DFT results

compound & space group & case & theory & remark & result & experiment \\
\hline
HfGe & Cmcm & - & r²SCAN & - & G 67 GPa; elastic modulus 172 GPa & - \\
ordered BeTe$_{0.5}$S$_{0.5}$ & I$\bar{4}$2d & - & r²SCAN & - & density 4.06 g/cm³; energy relative to competing phases 72 meV/atom; cohesive energy 3.98 eV atom⁻¹ & - \\
TaHf$_3$N$_2$(010) surface & Cmcm & - & r²SCAN & - & work function φ 3.80 eV & - \\
InAgTeS & I2$_1$2$_1$2$_1$ & - & an optimally tuned hybrid with spin-orbit coupling & - & computed energy gap 1.29 eV & - \\
ZrAgCsTe$_3$ & P2$_1$/m & - & r2SCAN+rVV10 & - & net spin moment 0.00 μB per atom & - \\
IrCa$_3$NaO$_6$ & R$\bar{3}$c & - & r²SCAN & - & net spin moment 0.00 μB per atom & - \\
Heusler Ru2MnGa & Fm-3m & (110) surface & r²SCAN & - & work function φ 4.57 eV & - \\
Sc$_4$Sr$_3$O$_9$(10$\bar{1}$7) surface & R3 & - & r²SCAN & - & E$_{surf}$ 1.24 J/m2 & - \\
D022 VPt3 & I4/mmm & - & r²SCAN & - & formation energy -0.52 eV atom⁻¹ & formation enthalpy -110 kJ/mol, or -0.284 eV/atom (direct synthesis calorimetry at 1473 K) \\
Ca2HfO4 & Pbca & (001) surface & r²SCAN & - & ionization potential 4.83 eV & - \\
IrNiZr & P6$_3$/mmc & - & r²SCAN & - & rms Fermi velocity 4.61 10⁵ m/s; plasma energy along the a direction 4.15 eV; ω$_p$ (E ∥ b) 4.15 eV; plasma energy along the c direction 4.90 eV & - \\
PtTe & R$\bar{3}$m & - & anisotropic Eliashberg theory in r2SCAN & - & r2SCAN superconducting critical temperature from the anisotropic Eliashberg equations 0.2 K & superconducting temperature 0.57 K (by resistivity, susceptibility and heat capacity, on single crystals) \\
Ag$_3$Li & I4/mmm & - & anisotropic Eliashberg theory in r2SCAN & - & r2SCAN superconducting critical temperature from the anisotropic Eliashberg equations 0.0 K & - \\
HfMgN$_2$ & I4$_1$/amd & - & DD-RSH-CAM with spin-orbit coupling & - & computed smallest vertical gap relative to the band gap E$_g$, both from DD-RSH-CAM 0.00 eV & - \\
monoclinic HfO2 & P21/c & - & G0W0 with spin-orbit coupling & - & computed energy gap 6.20 eV & band gap 5.7 eV (monoclinic) \\
CdAg$_2$SiTe$_4$ & I$\bar{4}$2m & - & r²SCAN & - & net spin moment 0.00 μB per atom & - \\
Ti$_2$Zr(11$\bar{2}$2) surface & P6/mmm & - & r²SCAN & - & work function φ 3.72 eV & - \\
gamma-MoBi$_2$O$_6$ & - & - & DD-RSH-CAM with spin-orbit coupling & - & computed energy gap 3.62 eV & band gap 2.7 eV (aurivillius) \\
ScBiO$_4$ & P2/c & temperature: 300 & Boltzmann equation in the hybrid HSE06 & - & average lattice thermal conductivity at room temperature from the Boltzmann transport equation (HSE06) 11.73 W/(m·K); HSE06-BTE phonon thermal conductivity at room temperature, minimised over all directions 10.40 W/(m·K); ratio of largest to smallest principal lattice thermal conductivity at room temperature from the phonon Boltzmann equation at the HSE06 level 1.24; average phonon linewidth as a percentage of frequency at room temperature from a BTE calculation at the HSE06 level 1.28 %; fractional contribution of the wave-like channel to κ$_{ph}$ at room temperature (BTE, HSE06 force constants) 2.46 % & - \\
Bi$_{24}$O$_{41}$P$_2$ & P222 & - & r²SCAN & - & density 8.87 g/cm³; energy relative to competing phases 4 meV/atom; cohesive energy 4.10 eV atom⁻¹ & - \\
Nb$_3$N$_2$ & Immm & temperature: 300 & r²SCAN & - & 4ph scattering rate Γ$_{4ph}$ normalised by the total rate for heat-carrying modes at room temperature (BTE with r2SCAN force constants) 21.6 %; r2SCAN BTE mean free path Λ$_{50}$ at 50% thermal conductivity accumulation at room temperature 41.4 nm & - \\
ZrHfSeS$_5$ & Pm & - & r²SCAN & - & bulk modulus K 30 GPa & - \\
Sn2OF5 & C2/m & - & r2SCAN+rVV10 & - & computed energy gap 2.47 eV & - \\
BeZnO$_2$ & Pna2$_1$ & - & r2SCAN+rVV10 & - & G 88 GPa; elastic modulus 227 GPa & - \\
CdCu$_2$SiTeS$_3$ & Pmn2$_1$ & temperature: 300 & r²SCAN & - & c-axis lattice thermal conductivity at room temperature from the Boltzmann transport equation with r2SCAN 2.94 W/(m·K) & - \\
Mn2InW3Se8 & Cm & - & r²SCAN & - & density 7.56 g/cm³; energy relative to competing phases 204 meV/atom; cohesive energy 4.27 eV atom⁻¹ & - \\
Sn$_3$WP$_6$O$_{24}$ & R3 & - & r2SCAN+rVV10 & - & G 39 GPa; elastic modulus 95 GPa & - \\
Sc$_3$AsTe$_2$ & R$\bar{3}$m & spin-orbit: if heavy & Ziman's formula (on r2SCAN's electron-phonon coupling, with PBEsol's spin-orbit correction) & - & temperature coefficient of the phonon-limited resistivity at room temperature (r2SCAN, with any spin-orbit correction) 0.365 % per K & - \\
Tb5ZnTe4 & I4/m & - & r2SCAN+rVV10 & - & density 7.98 g/cm³; energy relative to competing phases 17 meV/atom; density of states at the Fermi energy 0.33 per eV per atom & - \\
AlGeO$_3$ & P$\bar{3}$1m & - & Meep, on r2SCAN with the gap of HSE06 & - & flat-lens zone efficiency at λ = 633 nm 16.4 % & - \\
MoDySr$_2$O$_6$ & P2$_1$/c & - & r2SCAN+rVV10 & 4f moments left out; the magnetic order is undecided & largest atom-resolved magnetic moment 0.51 μB; J$_s$ 0.08 T; E(lowest non-FM order) − E(FM) 1 meV per magnetic atom & - \\
YHg3 & P63/mmc & (21-30) surface & r²SCAN & perhaps lowered by a distortion & E$_{surf}$ 0.74 J/m2 & - \\